Computed values

[r2SCAN+rVV10] ordered SnSb0.5As1.5 [I4/mmm, no. 139]: E_f = 0.0 eV atom⁻¹
[GGA-PBEsol] BeIr3MoSi2 [Pnma, no. 62]: E_f = -0.5 eV atom⁻¹
[HSE] AuAlSeS [R3m]: computed minimum direct band gap = 2.68 eV, bandgap calculated with spin–orbit coupling (SOC) = 1.92 eV
[r²SCAN] AlInZn4MgO8 [P2/m, no. 10]: crystal density = 5.34 g/cm^3, cohesive energy of the solid = 4.55 eV atom⁻¹
[GGA-PBEsol] Sc2O [P-3m1, no. 164]: crystal density = 3.86 g/cm^3, energy relative to competing phases = 49 meV per atom, density of states at the Fermi energy = 0.89 per eV per atom
[r2SCAN, for the best-conducting or the mean polarisation] Ca4InO5 [I4/m]: photon energy at which the imaginary part of the interband dielectric function reaches 1 (highest-conductivity polarization or polarization average) = 3.80 eV, Epl of the lowest plasmon mode (best-conducting or average polarization) = 1.86 eV
[HSE] Hf4In2Na3N8F [R-3m, no. 166]: computed band gap = 1.4 eV
[r²SCAN] GaHg3Er2 [P3m1, no. 156]: modulus of rigidity = 32 GPa, Young's modulus (Y) = 84 GPa
[HSE] SrNa2S2 [P-3m1, no. 164]: computed band gap = 4.0 eV
[r2SCAN+rVV10] TlGeTe2 [P21/c]: V/N = 35 Å^3/atom
[optB86b-vdW] BS [P63/mmc]: computed band gap = 1.7 eV [lab value: BS (rhombohedral layered r-BS, R-3m): band gap = 3.1 eV (powder, 300 K, UV-visible absorption spectroscopy)]
[r²SCAN] GaTi3C2 MAX phase, (0001) slab: surface energy γ = 2.2 J/m2
[r²SCAN] Rh3Ga3InAu7O14 [R3, no. 146]: lattice thermal conductivity along the a axis at room temperature from the Boltzmann transport equation with r2SCAN = 12.20 W m⁻¹ K⁻¹, lattice thermal cond. κ_latt ∥ b (T = 300 K, r2SCAN, Boltzmann eq.) = 12.20 W m⁻¹ K⁻¹, κL,c(300 K) from DFT (r2SCAN) + phonon BTE = 19.77 W m⁻¹ K⁻¹, phonon MFP at 50% of cumulative κL at room temperature from the Boltzmann transport equation with r2SCAN = 135.6 nm, directionally averaged lattice thermal conductivity κl at room temperature for a monoisotopic composition (Peierls–Boltzmann equation, r2SCAN) = 14.75 W m⁻¹ K⁻¹, four-phonon scattering fraction for heat-carrying modes at room temperature from the Boltzmann transport equation with r2SCAN = 16.5 %
[r2SCAN+rVV10] Sc3S4 [Cmmm, no. 65]: crystal density = 3.17 g/cm^3, energy relative to competing phases = 5 meV per atom, cohesive energy of the solid = 5.79 eV atom⁻¹, density of states at the Fermi energy = 0.26 per eV per atom
[r²SCAN] PbK3RbGe3 [P-43n, no. 218]: K0 = 14 GPa
[r2SCAN+rVV10, from the optical spectrum] In5Se2S4 [R-3m, no. 166]: Drude plasma frequency = 2.78 eV
[r²SCAN] BiSn4 [R-3m, no. 166], (01-15) slab: vacuum work function = 4.2 eV
[GGA-PBEsol] NiTeSe [Pnma, no. 62]: K0 = 90 GPa
[r2SCAN+rVV10] CdTe2 [Pbca, no. 61], temperature: 300: largest principal value of the r2SCAN BTE lattice thermal conductivity tensor at room temperature = 0.53 W m⁻¹ K⁻¹, directionally averaged lattice thermal conductivity κl at room temperature for a monoisotopic composition (Peierls–Boltzmann equation, r2SCAN) = 0.51 W m⁻¹ K⁻¹, four-phonon scattering fraction for heat-carrying modes at room temperature from the Boltzmann transport equation with r2SCAN = 15.8 %, phonon MFP at 50% of cumulative κL at room temperature from the Boltzmann transport equation with r2SCAN = 14.0 nm, lattice thermal conductivity along the a axis at room temperature from the Boltzmann transport equation with r2SCAN = 0.53 W m⁻¹ K⁻¹, lattice thermal cond. κ_latt ∥ b (T = 300 K, r2SCAN, Boltzmann eq.) = 0.51 W m⁻¹ K⁻¹
[r2SCAN with the coupling to phonons] Pb3TmPr4Ge [Cmc21, no. 36]: linear specific heat coefficient at the r2SCAN level = 13.36 mJ/(mol K²)
[HSE] Cu4B4TeSe7 [P2]: V/N = 18 Å^3/atom
[r2SCAN+rVV10] ScBr3 [P63/mcm, no. 193], (11-20) slab: surface energy γ = 0.1 J/m2
[r2SCAN+U] Ni2BaF6 [P4/m, no. 83]: net magnetic moment μ = 0.0 μ_B/atom
[HSE] SnHgAg2Te2Se2 [C2, no. 5]: computed minimum direct band gap = 0.45 eV